First-principles data

[DFT (r2SCAN)] hexagonal TeZr [P-6m2]: unit-cell edge length a = 3.806 Å, cell length c = 3.868 Å, density = 7.487 g/cc, average nearest-neighbor distance = 2.927 Å [experiment: a = 3.763, c = 3.862 Å (diffraction)]
[DFT (r2SCAN)] tetragonal Mo5Si3 [I4/mcm], +0.75% uniaxial strain along [110]: unit-cell edge length a = 9.676 Å, cell length c = 4.886 Å, density = 8.189 g/cc, average nearest-neighbor distance = 2.511 Å, shortest Mo–X distance (X in the first shell) = 2.443 Å, longest Mo–X distance (X = first-shell neighbor) = 3.254 Å [experiment: unstrained Mo5Si3 (D8m, I4/mcm): density 8.2 g/cm³; unstrained Mo5Si3 (I4/mcm): a = 9.648, c = 4.908 Å (powder XRD)]
[DFT (r2SCAN)] monoclinic Bi2La4Sb2ScZr3 [C2]: unit-cell edge length a = 6.343 Å, b lattice parameter = 17.35 Å, cell length c = 6.342 Å, density = 7.309 g/cc, average nearest-neighbor distance = 3.152 Å, lattice angle β of the conventional cell = 90.16 °
[DFT (r2SCAN)] monoclinic ClO3RbU [P21/m], +2% uniaxial strain along [100]: unit-cell edge length a = 7.550 Å, b lattice parameter = 4.108 Å, cell length c = 8.577 Å, density = 5.252 g/cc, average nearest-neighbor distance = 2.255 Å, shortest Rb–X distance (X in the first shell) = 2.891 Å [experiment: ClO3RbU (P21/m): a = 7.36, b = 4.113, c = 8.556 Å (single crystal, 296 K, single-crystal X-ray diffraction, on the paper's own axes)]